First-principles data

[BEEF-vdW] MoSi2-type PdTi2: average volume per atom = 16.3 A^3/atom [measured: volume = 16.00 Å³/atom (diffraction)]
[DFT (r2SCAN)] tetragonal Ga3AlMg4Ba4 (space group I4mm, tetragonal), uniaxial [110] strain of -0.75%: average volume per atom = 30.8 A^3/atom
[rev-vdW-DF2] 1T-niobium(IV) sulfide, at 1 GPa: average volume per atom = 18.8 A^3/atom
[DFT (r2SCAN)] scheelite-type calcium molybdenum oxide, at 2 GPa: average volume per atom = 12.7 A^3/atom [measured: CaMoO4 (I41/a) at ambient pressure: volume = 12.98 Å³/atom (diffraction)]
[MEAM (force field)] Mn2Fe3Co3 (space group R-3m): average volume per atom = 11.6 A^3/atom
[PET-OMat-S (machine-learned potential)] FeSn2 (space group I4/mcm), -2.4% biaxial strain in the (001) plane: average volume per atom = 18.5 A^3/atom [measured: unstrained FeSn2 (I4/mcm): volume = 18.97 Å³/atom (diffraction)]
[vdW-DF2] AgI3 (space group R-3m), at 1.5 GPa: average volume per atom = 41.1 A^3/atom
[DFT (PBEsol)] trigonal MoVP2 (space group P3m1, trigonal): average volume per atom = 13.5 A^3/atom
[GFN1-xTB (tight binding)] triclinic Sn4SiCGe4 (space group P1, triclinic), -1% biaxial strain parallel to (001): average volume per atom = 22.9 A^3/atom
[PET-OMAD-S (machine-learned potential)] tetragonal SnAlAgSe4 (space group I-4, tetragonal): average volume per atom = 26.2 A^3/atom
[DFT (PBEsol)] monoclinic Sc6CN2 (space group C2/m, monoclinic): average volume per atom = 16.0 A^3/atom
[SevenNet-0 (machine-learned potential)] rhombohedral HfZnO3 (space group R3c, rhombohedral): average volume per atom = 11.8 A^3/atom
[DFT (r2SCAN)] cubic tetramanganese nitride (space group Pm-3m, cubic), -1.5% biaxial strain parallel to (110) (remark: doubtful): average volume per atom = 12.4 A^3/atom [measured: unstrained Mn4N (Pm-3m): volume = 11.57 Å³/atom (diffraction)]
[WC] trigonal In3Fe2 (space group P-3m1, trigonal), -1% biaxial strain parallel to (0001): average volume per atom = 18.4 A^3/atom
[PET-OMAD-S+D3(BJ) (machine-learned potential)] SrBi2O4 (space group C2/m), at 1 GPa: average volume per atom = 16.2 A^3/atom
[DFT (r2SCAN)] rhombohedral LuNaTe2 (space group R-3m, rhombohedral): average volume per atom = 30.6 A^3/atom
[hybrid DFT (HSE06)] tetragonal CuCr5 (space group P4/mmm, tetragonal): average volume per atom = 11.3 A^3/atom
[hybrid DFT (HSE06)] tetragonal LiPt3Sr2As4 (space group P-4m2, tetragonal): average volume per atom = 19.9 A^3/atom
[DFT (r2SCAN)] tetragonal Ni3CuSr2P4 (space group P-4m2, tetragonal): average volume per atom = 15.7 A^3/atom
[hybrid DFT (HSE06)] monoclinic GaInRb2As2O (space group Cm, monoclinic), at 2 GPa: average volume per atom = 24.9 A^3/atom
[DFT (r2SCAN)] cubic lead diselenide (space group Fm-3m, cubic): average volume per atom = 29.5 A^3/atom
[DFT (LDA)] orthorhombic SnPbSSe (space group Pmm2, orthorhombic): average volume per atom = 24.9 A^3/atom
[EAM (force field)] trigonal CuNi (space group P3m1, trigonal), at 2 GPa: average volume per atom = 11.3 A^3/atom
[PET-OMat-S (machine-learned potential)] hexagonal Bi2InAu2 (space group P63/mmc, hexagonal), at 4 GPa: average volume per atom = 25.5 A^3/atom